DFT results

As measured, undoped ReSSe (alloy, P-1) has an optical gap of 1.39 eV (exciton peak in optical absorption). LDA predicts that substitutional Cl on the S site (ClS) (site 1 of 2) in ReSSe (space group #2) (doped with 8.33% chlorine) has a theoretical widest DOS gap near the Fermi level EF of 0.975 eV and a theoretical occupied-unoccupied gap of 0.000 eV.
HSE06 gives a sheet of BiSbTe3 a theoretical widest DOS gap near the Fermi level EF of 1.139 eV and a theoretical occupied-unoccupied gap of 1.139 eV.
LDA predicts that a neutral vacancy on the Mg sublattice (VMg) (site 2 of 2) in CaMg3H8 (space group #71) (supercell of 24 atoms) has a theoretical widest DOS gap near the Fermi level EF of 1.384 eV and a theoretical occupied-unoccupied gap of 1.384 eV.
HSE06@PBE gives ordered MgGa1.5Al0.5O4 (space group #8) a theoretical widest DOS gap near the Fermi level EF of 4.336 eV and a theoretical occupied-unoccupied gap of 4.336 eV.
r²SCAN gives a neutral vacancy on the Ga sublattice (VGa) (site 2 of 2) in ordered In0.25Ga0.5Al0.25Sb (space group #160) (supercell of 32 atoms) a theoretical widest DOS gap near the Fermi level EF of 0.294 eV and a theoretical occupied-unoccupied gap of 0.000 eV.
HSE06@PBE predicts that a neutral C-on-Si antisite in HfSiC2 (space group R3m) (28-atom cell) has a theoretical widest DOS gap near the Fermi level EF of 1.774 eV and a theoretical occupied-unoccupied gap of 1.774 eV.
GGA-PBEsol gives neutral As on the Al site (AsAl) in aluminum arsenate (space group #82) (supercell of 30 atoms) a theoretical widest DOS gap near the Fermi level EF of 2.906 eV and a theoretical occupied-unoccupied gap of 2.906 eV.
HSE06@PBE gives BiSbBr6 (space group #146) a theoretical widest DOS gap near the Fermi level EF of 3.168 eV and a theoretical occupied-unoccupied gap of 3.168 eV.
HSE06+D3(BJ)-ATM predicts that Cl substituting for Br in Te6O11Br2 (space group Cmcm) (1 in 4) has a theoretical widest DOS gap near the Fermi level EF of 3.696 eV and a theoretical occupied-unoccupied gap of 3.696 eV.
Measurements on undoped CdS (phase not stated) find a band gap of 2.4 eV (direct, bulk). r²SCAN+rVV10 predicts that substitutional Se on the S site (SeS) in cadmium sulfide (space group #164) (sublattice concentration 1/18) has a theoretical widest DOS gap near the Fermi level EF of 1.048 eV and a theoretical occupied-unoccupied gap of 1.048 eV.
AM05 gives ordered Ge0.5Si0.5O2 (space group #65) a theoretical widest DOS gap near the Fermi level EF of 2.681 eV and a theoretical occupied-unoccupied gap of 2.681 eV.
GGA-PBEsol predicts that a neutral Al-on-Ga antisite (next to 4 P) in Ga2Al2P3As (space group R3m) (32-atom cell) has a theoretical widest DOS gap near the Fermi level EF of 1.253 eV and a theoretical occupied-unoccupied gap of 1.253 eV.
GGA-PBE gives a neutral vacancy on the Zr sublattice (VZr) (4-fold site) in Zr2N2O (space group #11) (supercell of 40 atoms) a theoretical widest DOS gap near the Fermi level EF of 1.018 eV and a theoretical occupied-unoccupied gap of 0.000 eV.
HSE06 predicts that HfTiS2Se2 (space group P3m1) has a theoretical widest DOS gap near the Fermi level EF of 0.788 eV and a theoretical occupied-unoccupied gap of 0.788 eV.
PBE0@PBE predicts that K substituting for Na (site 1 of 2) in Na4LiF5 (space group R-3m) (1 in 12) has a theoretical widest DOS gap near the Fermi level EF of 9.401 eV and a theoretical occupied-unoccupied gap of 9.401 eV.
PBE0@PBE predicts that ordered In0.25Ga0.25Al0.5P (space group #115) has a theoretical widest DOS gap near the Fermi level EF of 2.930 eV and a theoretical occupied-unoccupied gap of 2.930 eV.
As measured, undoped SiO2 (phase not stated) has a band gap of 8.95 eV. HSE06@PBE gives a neutral vacancy on the O sublattice (VO) (site 3 of 3) in silica (space group #46) (supercell of 48 atoms) a theoretical widest DOS gap near the Fermi level EF of 6.587 eV and a theoretical occupied-unoccupied gap of 6.587 eV.
In the lab, undoped BiSbSe2Te (phase not stated) shows a band gap of 0.3 eV (single crystal, approximate, bulk gap of topological insulator). PBE0@PBE gives substitutional S on the Se site (SSe) (site 1 of 4) in BiSbSe2Te (space group #8) (sublattice concentration 1/12) a theoretical widest DOS gap near the Fermi level EF of 1.533 eV and a theoretical occupied-unoccupied gap of 1.533 eV.
GGA-PBE gives Hf2ZrTiO8 (space group Pm) a theoretical widest DOS gap near the Fermi level EF of 3.088 eV and a theoretical occupied-unoccupied gap of 3.088 eV.
GGA-PBEsol gives neutral vanadium on the Na site (site 1 of 2) in sodium orthovanadate (space group #121) (biaxially strained by +2.4% in the (001) plane, cell of 32 atoms) a theoretical widest DOS gap near the Fermi level EF of 3.156 eV and a theoretical occupied-unoccupied gap of 0.000 eV.
When undoped BiSb3Te6 (alloy, R-3m) is measured, the band gap is 0.17 eV (FTIR absorption edge). r²SCAN+D3(BJ) gives I substituting for Te (site 3 of 6) in BiSb3Te6 (space group P1) (1 in 18) a theoretical widest DOS gap near the Fermi level EF of 0.310 eV and a theoretical occupied-unoccupied gap of 0.000 eV.
GGA-PBEsol gives Zr substituting for Ti (site 1 of 2) in TiSi2C3 (space group P3m1) (1 in 8) a theoretical widest DOS gap near the Fermi level EF of 0.994 eV and a theoretical occupied-unoccupied gap of 0.994 eV.
PBEsol+D3(BJ) predicts that substitutional Se on the N site (SeN) (next to 3 Ge) in ordered Ge1.5Si1.5N4 (space group #146) (sublattice concentration 1/16) has a theoretical widest DOS gap near the Fermi level EF of 1.439 eV and a theoretical occupied-unoccupied gap of 0.000 eV.
Experiment gives In0.25Ga0.75N (alloy, P63mc) a band gap of 2.55 eV (film, 105 nm, 295 K, optical transmission). GGA-PBEsol gives substitutional O on the N site (ON) (site 1 of 4) in ordered In0.25Ga0.75N (space group #156) (sublattice concentration 1/16) a theoretical widest DOS gap near the Fermi level EF of 0.631 eV and a theoretical occupied-unoccupied gap of 0.000 eV.
LDA predicts that a neutral S interstitial (S_{i}) in ordered PbS0.6Se0.4 (space group #12) (supercell of 30 atoms) has a theoretical widest DOS gap near the Fermi level EF of 0.477 eV and a theoretical occupied-unoccupied gap of 0.477 eV.
RPBE predicts that substitutional Bi on the Ca site (BiCa) (next to 2 Se and 4 Te) in ordered CaTe0.75Se0.25 (space group #221) (doped with 12.5% bismuth) has a theoretical widest DOS gap near the Fermi level EF of 1.021 eV and a theoretical occupied-unoccupied gap of 0.000 eV.
In experiments on undoped ZnGa2Se4 (defect chalcopyrite, I-4), the band gap is 2.2 eV (298 K, approximate). HSE06 predicts that Sb substituting for Zn in ZnGa2Se4 (space group I-4) (under +3% of biaxial strain in the (001) plane, 1 in 5) has a theoretical widest DOS gap near the Fermi level EF of 1.813 eV, a theoretical occupied-unoccupied gap of 0.019 eV and a largest local magnetic moment (spin contribution) of 0.046 Bohr magnetons.
GGA-PBE gives Sr3CdF8 (space group Pm-3m) a theoretical widest DOS gap near the Fermi level EF of 4.771 eV and a theoretical occupied-unoccupied gap of 4.771 eV.
B3LYP gives substitutional Al on the Sn site (AlSn) in ordered Sn0.1Si0.9 (space group #160) (sublattice concentration 1/4) (remark: doubtful) a theoretical widest DOS gap near the Fermi level EF of 0.379 eV, a theoretical occupied-unoccupied gap of 0.000 eV, a total spin magnetic moment of the cell of 0.000 Bohr magnetons and a largest local magnetic moment (spin contribution) of 0.000 Bohr magnetons.
GGA-PBEsol predicts that substitutional Br on the Cl site (BrCl) (4-fold site) in Rb3Cr2Cl9 (space group #194) (sublattice concentration 1/18) has a theoretical widest DOS gap near the Fermi level EF of 1.474 eV and a theoretical occupied-unoccupied gap of 1.474 eV.
PBE+D3(BJ) gives ordered In0.25Ga0.75S (space group #156) a theoretical widest DOS gap near the Fermi level EF of 1.311 eV and a theoretical occupied-unoccupied gap of 1.311 eV.
HSEsol predicts that BAl3N4 (space group #215) has a theoretical widest DOS gap near the Fermi level EF of 4.565 eV and a theoretical occupied-unoccupied gap of 4.565 eV.